First-principles data

formula & symmetry & system & theory & remark & theoretical smallest direct gap [eV] & experiment \\
\hline
InS & Pnnm & -3.6% biaxial strain in the (100) plane, other dimensions held & r²SCANh & doubtful: the result may owe much to the strain of another method's geometry & 2.837 & unstrained InS (Pnnm): smallest direct gap 2.45 eV (single crystal, 290 K, electroreflectance) \\
Cs$_3$Rb$_5$Se$_4$ & Pm & - & HSE & - & 2.551 & - \\